Calculated properties

At the PBEsol level, InGaAsP [Cm] (-1% biaxial strain in the (010) plane) shows a cell parameter a of 13.43 angstrom, a unit-cell parameter b of 4.104 angstrom, a length of lattice vector c of 6.990 angstrom, a calculated density of 5.086 g/cm3, a mean nearest-neighbour distance of 2.426 angstrom and a shortest bond length from Ga to its first coordination sphere of 2.343 angstrom.

At the r²SCAN level, orthorhombic Hf1 N5 Nb1 Ti2 Zr1 [Imm2] (under uniaxial strain of +2% in the [010] direction) shows a cell parameter a of 3.110 angstrom, a unit-cell parameter b of 4.510 angstrom, a length of lattice vector c of 15.53 angstrom, a calculated density of 8.054 g/cm3, a mean nearest-neighbour distance of 2.174 angstrom and a shortest bond length from Hf to its first coordination sphere of 2.167 angstrom.

According to PBEsol, tetragonal Nb1 O6 Sr2 Ti1 [P4/mmm] (+1.6% (110) biaxial strain) has a cell parameter a of 5.614 angstrom, a length of lattice vector c of 4.031 angstrom, a calculated density of 5.386 g/cm3, a mean nearest-neighbour distance of 2.149 angstrom, a shortest bond length from Sr to its first coordination sphere of 2.807 angstrom and a maximum first-shell bond length around strontium of 2.846 angstrom.

According to PBEsol, orthorhombic O3 Ru1 Sr1 [Imma] (+1.5% (001) biaxial strain) has a cell parameter a of 5.569 angstrom, a unit-cell parameter b of 7.894 angstrom, a length of lattice vector c of 5.514 angstrom, a calculated density of 6.486 g/cm3, a mean nearest-neighbour distance of 2.079 angstrom and a shortest bond length from Sr to its first coordination sphere of 2.451 angstrom. In experiments on unstrained O3 Ru1 Sr1 (orthorhombic, Pnma), the density is 6.484 g/cm³.

According to PBEsol, rhombohedral perovskite BiAlO3 has a cell parameter a of 5.374 angstrom, a length of lattice vector c of 13.30 angstrom, a calculated density of 8.505 g/cm3, a mean nearest-neighbour distance of 1.974 angstrom, a shortest bond length from Al to its first coordination sphere of 1.886 angstrom and a maximum first-shell bond length around aluminum of 1.971 angstrom. As measured, it has a = 5.375, c = 13.391 Å (powder) and a density of 8.201 g/cm³ (perovskite, from unit-cell volume).

At the PBE level, orthorhombic Fe1 Ge4 Pr1 Zr1 [Cmcm] shows a cell parameter a of 3.848 angstrom, a unit-cell parameter b of 36.96 angstrom and a length of lattice vector c of 3.829 angstrom.

At the PBEsol level, Ga4AlP4As [Imm2] (+1.6% biaxial strain in the (001) plane) shows a cell parameter a of 3.944 angstrom, a unit-cell parameter b of 3.944 angstrom, a length of lattice vector c of 26.99 angstrom, a calculated density of 3.993 g/cm3, a mean nearest-neighbour distance of 2.383 angstrom and a shortest bond length from Al to its first coordination sphere of 2.381 angstrom.

According to PBE, bcc Fe has a cell parameter a of 2.831 angstrom, a calculated density of 8.170 g/cm3 and a mean nearest-neighbour distance of 2.452 angstrom. In experiments on it, a = 2.86 Å (α, bcc, 293 K) and the density is 7.86 g/cm³ (α (bcc)).

According to r²SCAN, monoclinic Ge1 Sn1 [Cm] has a cell parameter a of 22.62 angstrom, a unit-cell parameter b of 4.340 angstrom, a length of lattice vector c of 7.502 angstrom, a calculated density of 5.482 g/cm3, a mean nearest-neighbour distance of 2.603 angstrom and an angle β between the conventional lattice vectors a and c of 109.3 degrees.

According to PBEsol, Ga2AlAs3 [P-4m2] (+3% biaxial strain in the (110) plane) has a cell parameter a of 4.028 angstrom, a length of lattice vector c of 17.55 angstrom, a calculated density of 4.571 g/cm3, a mean nearest-neighbour distance of 2.487 angstrom, a shortest bond length from Al to its first coordination sphere of 2.485 angstrom and a maximum first-shell bond length around aluminum of 2.485 angstrom.

At the PBE level, double perovskite Cs2NaYF6 shows a cell parameter a of 9.189 angstrom, a calculated density of 4.209 g/cm3 and a mean nearest-neighbour distance of 2.425 angstrom. When it is measured, a = 9.075 Å (powder, diffraction).

According to r²SCAN, monoclinic Ge1 Si1 [C2/c] (under an applied pressure of 1.5 GPa) has a cell parameter a of 7.801 angstrom, a unit-cell parameter b of 7.800 angstrom, a length of lattice vector c of 6.752 angstrom, a calculated density of 3.987 g/cm3, a mean nearest-neighbour distance of 2.365 angstrom and a shortest bond length from Si to its first coordination sphere of 2.342 angstrom.

According to PBEsol, CoCuAl3 [I4mm] (-2% biaxial strain in the (001) plane) has a cell parameter a of 2.782 angstrom, a length of lattice vector c of 16.57 angstrom, a calculated density of 5.268 g/cm3, a mean nearest-neighbour distance of 2.488 angstrom, a shortest bond length from Co to its first coordination sphere of 2.427 angstrom and a maximum first-shell bond length around cobalt of 2.447 angstrom.

At the r²SCAN level, HfZrCN [P3m1] (+1.2% uniaxial strain along [1-100]) shows a cell parameter a of 3.232 angstrom, a length of lattice vector c of 5.522 angstrom, a calculated density of 9.911 g/cm3, a mean nearest-neighbour distance of 2.294 angstrom, a shortest bond length from C to its first coordination sphere of 2.287 angstrom and a maximum first-shell bond length around carbon of 2.319 angstrom.

At the PBEsol level, MnAs [P63/mmc] shows a cell parameter a of 3.582 angstrom, a length of lattice vector c of 5.363 angstrom, a calculated density of 7.237 g/cm3 and a mean nearest-neighbour distance of 2.465 angstrom. When it is measured, a = 3.716, c = 5.704 Å (hexagonal) and the density is 6.18 g/cm³.

According to PBE+D3(BJ), tetragonal Ag1 Br2 Cu1 [P-4m2] has a cell parameter a of 4.036 angstrom, a length of lattice vector c of 5.777 angstrom, a calculated density of 5.843 g/cm3 and a mean nearest-neighbour distance of 2.649 angstrom.

At the PBE level, orthorhombic Cd1 Mg1 O4 Zn2 [Amm2] (under uniaxial strain of +2% in the [100] direction) shows a cell parameter a of 3.422 angstrom, a unit-cell parameter b of 7.923 angstrom, a length of lattice vector c of 8.300 angstrom, a calculated density of 4.892 g/cm3, a mean nearest-neighbour distance of 2.021 angstrom and a shortest bond length from Zn to its first coordination sphere of 1.997 angstrom.

According to PBE, orthorhombic Co1 F4 Fe1 [Cmmm] (under uniaxial strain of -0.8% in the [010] direction) has a cell parameter a of 6.685 angstrom, a unit-cell parameter b of 6.735 angstrom, a length of lattice vector c of 3.260 angstrom, a calculated density of 4.317 g/cm3, a mean nearest-neighbour distance of 2.019 angstrom and a shortest bond length from Fe to its first coordination sphere of 2.009 angstrom.

At the PBEsol level, tetragonal Hf1 O8 Zr3 [P-4m2] (+1.5% (001) biaxial strain) shows a cell parameter a of 3.632 angstrom, a length of lattice vector c of 10.27 angstrom, a calculated density of 7.113 g/cm3, a mean nearest-neighbour distance of 2.086 angstrom, a shortest bond length from O to its first coordination sphere of 2.078 angstrom and a maximum first-shell bond length around oxygen of 2.089 angstrom.

According to PBE+U, monoclinic F8 Li3 Na2 Ni1 [C2/m] has a cell parameter a of 10.63 angstrom, a unit-cell parameter b of 6.136 angstrom, a length of lattice vector c of 6.300 angstrom and an angle β between the conventional lattice vectors a and c of 123.9 degrees.

According to PBEsol, orthorhombic Br1 Cd1 Hg1 P1 [Pmm2] (under an applied pressure of 8 GPa) has a cell parameter a of 4.528 angstrom, a unit-cell parameter b of 4.511 angstrom, a length of lattice vector c of 4.714 angstrom, a calculated density of 7.309 g/cm3, a mean nearest-neighbour distance of 2.466 angstrom and a shortest bond length from Cd to its first coordination sphere of 2.425 angstrom.

At the PBE level, AlInO3 [R3c] (at 10 GPa) shows a cell parameter a of 5.131 angstrom, a length of lattice vector c of 13.13 angstrom, a calculated density of 6.319 g/cm3, a mean nearest-neighbour distance of 1.922 angstrom, a shortest bond length from O to its first coordination sphere of 1.878 angstrom and a maximum first-shell bond length around oxygen of 2.306 angstrom.

According to PBEsol, monoclinic In1 N5 Sc4 [C2/m] (under uniaxial strain of +2% in the [100] direction) has a cell parameter a of 10.74 angstrom, a unit-cell parameter b of 3.184 angstrom, a length of lattice vector c of 7.805 angstrom, a calculated density of 5.240 g/cm3, a mean nearest-neighbour distance of 2.213 angstrom and a shortest bond length from Sc to its first coordination sphere of 2.192 angstrom.

At the r²SCAN+D3(BJ) level, monoclinic Pt1 S4 Ta1 [P2/m] shows a cell parameter a of 5.659 angstrom, a unit-cell parameter b of 3.511 angstrom, a length of lattice vector c of 6.001 angstrom, a calculated density of 7.024 g/cm3, a mean nearest-neighbour distance of 2.422 angstrom and an angle β between the conventional lattice vectors a and c of 90.28 degrees.

At the LDA level, rhombohedral Hg1 Pb1 S2 [R-3m] shows a cell parameter a of 4.000 angstrom, a length of lattice vector c of 19.16 angstrom, a calculated density of 8.851 g/cm3, a mean nearest-neighbour distance of 2.770 angstrom, a shortest bond length from Pb to its first coordination sphere of 2.892 angstrom and a maximum first-shell bond length around lead of 2.892 angstrom.

According to LDA, orthorhombic Al1 N8 Sc7 [Cmmm] has a cell parameter a of 6.208 angstrom, a unit-cell parameter b of 17.59 angstrom, a length of lattice vector c of 3.109 angstrom, a calculated density of 4.440 g/cm3 and a mean nearest-neighbour distance of 2.168 angstrom.

According to r²SCAN, tetragonal Al1 Ge1 La1 [I41md] has a cell parameter a of 4.373 angstrom, a length of lattice vector c of 14.75 angstrom, a calculated density of 5.616 g/cm3 and a mean nearest-neighbour distance of 2.738 angstrom. Measurements on it find a = 4.336, c = 14.828 Å (diffraction).

According to PBEsol, orthorhombic Ir1 Pt7 [Cmmm] (-1% (001) biaxial strain) has a cell parameter a of 5.476 angstrom, a unit-cell parameter b of 10.93 angstrom, a length of lattice vector c of 3.956 angstrom, a calculated density of 21.84 g/cm3, a mean nearest-neighbour distance of 2.715 angstrom and a shortest bond length from Pt to its first coordination sphere of 2.707 angstrom.

According to PBEsol, hexagonal Al3 C4 Hf1 Ta1 [P-6m2] (under uniaxial strain of +1.6% in the [1-100] direction) has a cell parameter a of 3.328 angstrom, a length of lattice vector c of 21.60 angstrom, a calculated density of 7.912 g/cm3, a mean nearest-neighbour distance of 2.071 angstrom, a shortest bond length from Ta to its first coordination sphere of 2.226 angstrom and a maximum first-shell bond length around tantalum of 2.441 angstrom.

At the LDA level, monoclinic Hf1 O7 Si1 Y2 [Cm] (under uniaxial strain of +0.5% in the [001] direction) shows a cell parameter a of 6.738 angstrom, a unit-cell parameter b of 9.043 angstrom, a length of lattice vector c of 5.148 angstrom, a calculated density of 5.347 g/cm3, a mean nearest-neighbour distance of 1.841 angstrom and a shortest bond length from Si to its first coordination sphere of 1.630 angstrom.

At the PBEsol level, monoclinic Ge1 Se4 Sn1 [P21/c] (under uniaxial strain of +0.8% in the [010] direction) shows a cell parameter a of 6.766 angstrom, a unit-cell parameter b of 6.702 angstrom, a length of lattice vector c of 6.876 angstrom, a calculated density of 5.430 g/cm3, a mean nearest-neighbour distance of 2.562 angstrom and a shortest bond length from Ge to its first coordination sphere of 2.774 angstrom.

According to PBE+U, rhombohedral Mn1 O12 Rb2 W3 [R-3m] has a cell parameter a of 7.355 angstrom and a length of lattice vector c of 17.47 angstrom.